HSE06 run on CdSnAsSb (R3m), +4.5% uniaxial strain along [0001] finished: cell volume per atom = 32.7 Å³/atom
LAK run on omeiite (OsAs2) (Pnnm) finished: cell volume per atom = 17.6 Å³/atom [experimental value: volume = 16.82 Å³/atom (diffraction)]
mBEEF run on Li3Ti3Ir3Sn2Si (Imm2) finished: cell volume per atom = 14.3 Å³/atom
optPBE-vdW run on 3R-MoS2 (R3m), at 4 GPa finished: cell volume per atom = 17.3 Å³/atom [experimental value: MoS2 (R3m) at ambient pressure: volume = 17.68 Å³/atom (diffraction)]
vdW-DF3-opt2 run on GeSiC (Imm2), -3% uniaxial strain along [100] finished: cell volume per atom = 14.2 Å³/atom
GFN1-xTB (tight binding) run on ordered InP0.4As0.4Sb0.2 (Imm2) finished: cell volume per atom = 28.6 Å³/atom
PET-OMat-S (machine-learned potential) run on In2CO (P-4m2) finished: cell volume per atom = 16.8 Å³/atom
LDA run on KNO3 (R32) finished: cell volume per atom = 15.6 Å³/atom [experimental value: KNO3 (R3m): volume = 15.53 Å³/atom (298 K, diffraction)]
PBEsol+D3(BJ) run on AlSb (F-43m), +2% uniaxial strain along [110] finished: cell volume per atom = 29.0 Å³/atom [experimental value: unstrained AlSb (F-43m): volume = 28.86 Å³/atom (diffraction)]
PET-OMat-S (machine-learned potential) run on InCu3Mg2 (Cmmm) finished: cell volume per atom = 15.9 Å³/atom
rev-vdW-DF2 run on Te2P2Se (R-3m) finished: cell volume per atom = 24.3 Å³/atom
MS-PBEl run on Hf3Si2 (P4/mbm), -1% biaxial strain in the (001) plane finished: cell volume per atom = 17.6 Å³/atom
PBEsol run on NiCoAs (P-62m) finished: cell volume per atom = 11.7 Å³/atom
AM05 run on CsKBr2 (R-3m), at 3 GPa finished: cell volume per atom = 36.4 Å³/atom
r2SCAN run on ordered Ba0.25Sr0.75S (P4/mmm) finished: cell volume per atom = 29.1 Å³/atom
PET-OMat-S (machine-learned potential) run on AuPt5 (P4/mmm) finished: cell volume per atom = 16.0 Å³/atom
PET-OMat-S (machine-learned potential) run on Zn3BeSe3Te (R3m) finished: cell volume per atom = 23.5 Å³/atom
r2SCAN run on Pb4Zn2Se5Te (P-3m1) finished: cell volume per atom = 26.5 Å³/atom
HSE06 run on CuNiRuNb (Pmmm) finished: cell volume per atom = 13.1 Å³/atom
MACE-MPA-0+D3(BJ) (machine-learned potential) run on Zr3S2Se4 (P3m1) finished: cell volume per atom = 23.8 Å³/atom
PBEsol run on Mo3V4Ti (P4/mmm) finished: cell volume per atom = 14.1 Å³/atom
MACE-MPA-0 (machine-learned potential) run on Co2V3Zr (Fmm2) finished: cell volume per atom = 14.0 Å³/atom
r2SCAN+D3(BJ) run on ZnSr2O3 (Immm) finished: cell volume per atom = 14.4 Å³/atom
r2SCAN run on Ga2B2N3Sb (R3m) finished: cell volume per atom = 11.8 Å³/atom